Calculated properties

Q: What does DFT-PBEsol give for rhombohedral B4 Ga1 P5 (R3m, #160)?
A: The formation energy per atom is -0.27 eV/atom.

Task: estimate the DFT-PBEsol result for triclinic Cr3 S1 Se5 V1 (P1, #1).
Answer: bulk modulus K 58 GPa

Task: estimate the r2SCAN+SOC result for tetragonal Bi1 O2 Y2 (I4/mmm, #139).
Answer: average volume per atom 20.1 A^3/atom

Task: estimate the EV93 result for trigonal As2 Na2 Sn1 (P-3m1, #164).
Answer: DOS near EF (about ±0.2 eV) 0.238 states/eV per atom

Q: What does DFT-PBEsol give for La2Zn3NiAl2 (P3m1)?
A: The electron-phonon resistivity at 300 K is 57.5 micro-ohm cm.

Task: estimate the DFT (r2SCAN) result for orthorhombic Ge1 Nb1 Ta1 (Fmmm, #69) (uniaxial [001] strain of -1%).
Answer: lowest q = 0 optical phonon frequency ν_opt (minus sign if imaginary) 70.90 cm⁻¹

Task: estimate the DFT-PBEsol result for Y3Ag2In (P4/mmm).
Answer: DOS near EF (about ±0.4 eV) 0.833 states/eV per atom

Q: What does DFT (r2SCAN) give for perovskite strontium ferrate(IV) (+3% biaxial strain in (110), no Poisson relaxation)?
A: The DOS near EF (about ±0.2 eV) is 0.122 states/eV per atom, the spin polarisation in the vicinity of the Fermi level is 66.10 %, the largest local spin magnetic moment μ_spin is 3.406 μB, the elastic strain energy is 23.04 meV per atom and the average in-plane normal stress (+ tensile, − compressive) is 10.33 GPa.
As measured, SrFeO3 (Pm-3m) has an ordered moment of 2.96 μB (for Fe, at 2 K, by neutron diffraction, on a single crystal).

Q: What does DFT (LDA) give for orthorhombic C1 Si7 (Amm2, #38)?
A: The DOS near EF (about ±0.2 eV) is 0.106 states/eV per atom.

Task: estimate the hybrid DFT (HSE06) result for chalcostibite copper antimony disulfide.
Answer: theoretical Eg^dir 1.604 eV
In the lab, it shows a smallest direct gap of 1.6 eV (300 K, optical absorption).

Q: What does DFT-PBEsol give for tetragonal Ba1 H6 Mg2 (P4/mmm, #123)?
A: The electron band mass is 0.38 m0.

Q: What does PBEsol+DMFT give for orthorhombic Ir1 Ti1 (Pmma, #51)?
A: The largest persistent d-electron local moment in the paramagnet is 0.127 μB, the largest unscreened (instantaneous) d-shell local moment is 1.566 μB and the quasiparticle mass enhancement is 1.112.

Q: What does HSE06+D3(BJ) give for monoclinic indium monoselenide ([010]–[100] shear strain: +1.12%)?
A: The theoretical energy gap is 1.37 eV.
When unstrained InSe (hexagonal) is measured, the band gap is 1.32 eV (30 K).

Q: What does DFT (r2SCAN) give for orthorhombic As1 In5 N4 (Imm2, #44)?
A: The DOS near EF (about ±0.2 eV) is 0.081 states/eV per atom.

Q: What does DFT (r2SCAN) give for tetragonal Co1 Hf2 (I4/mcm, #140)?
A: The D_calc is 12.94 g/cm^3, the average nearest-neighbor distance is 2.676 Å, the lattice constant a is 6.222 Å, the c lattice constant is 5.515 Å and the Hf-site bond length averaged over the 15 nearest neighbours is 3.131 Å.

Q: What does SevenNet-l3i5+D3(BJ) (machine-learned potential) give for monoclinic H1 Hf1 I1 Te1 (Cm, #8)?
A: The average volume per atom is 21.3 A^3/atom.

Task: estimate the DFT (r2SCAN) result for CaPtO3 (Cmcm).
Answer: lowest q = 0 optical phonon frequency ν_opt (minus sign if imaginary) 107.0 cm⁻¹, Tr(κL)/3 at 300 K 27.28 W m⁻¹ K⁻¹ and directionally averaged lattice thermal conductivity at 300 K without isotope scattering 27.77 W m⁻¹ K⁻¹

Task: estimate the DFT-PBEsol result for rhombohedral Cd1 Mg1 Te5 Zn3 (R3m, #160).
Answer: average volume per atom 30.2 A^3/atom

Q: What does DFT-PBEsol give for tetragonal Ge1 Lu1 S1 (P4/nmm, #129)?
A: The average volume per atom is 19.1 A^3/atom.

Task: estimate the mBEEF result for rhombohedral Ag4 Ca1 Sb2 (R-3m, #166).
Answer: formation energy per atom -0.36 eV/atom

Q: What does DFT (r2SCAN) give for tetragonal Cs2 Sn1 Te4 Zn1 (I-42m, #121)?
A: The mh* (harmonic average over directions) is 0.569 m0.

Task: estimate the DFT-PBEsol result for cubic F6 Fr2 Ga1 Na1 (Fm-3m, #225).
Answer: electron band mass 0.42 m0

Task: estimate the MACE-MPA-0 (machine-learned potential) result for tetragonal Co4 Mo1 Ti5 (P4/mmm, #123).
Answer: elastic stiffness constant C44 47.80 GPa, Hill-averaged Poisson ratio 0.367, polycrystalline longitudinal elastic wave velocity vl 5.730 km/s, polycrystalline shear wave velocity 2.626 km/s and Debye temperature (elastic) 367.9 K

Task: estimate the HISS result for orthorhombic Hf1 Mn3 Ti2 V6 (Immm, #71) (-3.6% biaxial strain in (001), no Poisson relaxation).
Answer: DOS near EF (about ±0.4 eV) 0.554 states/eV per atom, elastic strain energy 57.69 meV per atom and average in-plane normal stress (+ tensile, − compressive) -20.53 GPa